- ZnGeTe2 [P3m1]: r2SCAN+rVV10 lowest zone-center optical phonon frequency 46 1/cm, highest phonon frequency at Γ with the non-analytical term correction 199 1/cm, average frequency ω_avg of the polar lattice vibrations 68 1/cm
- chalcopyrite magnesium silicon diphosphide: DFT (r2SCAN) calculated bandgap 1.62 eV; vs lab value: band gap = 2.2 eV
- infinite-layer CaCuO2: DFT (r2SCAN) density 4.85 g/cm3, formation energy with respect to competing phases 9 meV atom⁻¹, E_coh per atom 4.91 eV atom⁻¹
- BaBiO2I [Cmcm]: DFT (r2SCAN) highest Γ-point phonon frequency without LO–TO splitting 528 1/cm, Raman shift of the strongest line from 120 to 400 cm⁻¹ 151 1/cm, scattering efficiency S of the strongest band at Raman shifts from 120 to 400 cm⁻¹ 188.0 10⁻⁹ per cm and steradian, Raman efficiency summed over all non-longitudinal modes between 120 and 400 cm⁻¹ 423.5 10⁻⁹ per cm and steradian, Raman area ratio A_peak/A_total (strongest peak within 120–400 cm⁻¹ over full spectrum) 20 %
- PrPd5Al2 [I4/mmm], (001) surface: DFT (r2SCAN) specific surface energy 1.41 J/m^2
- Li2YSbS4 [C2]: DFT (r2SCAN) calculated bandgap 0.89 eV
- SrPdAsP [Amm2]: DFT (r2SCAN) ΔEf -0.93 eV atom⁻¹
- Rb2ZrBr2Cl4 [I4/m]: r2SCAN+rVV10 (remark: without LO-TO splitting) highest optical phonon frequency at Γ 312 1/cm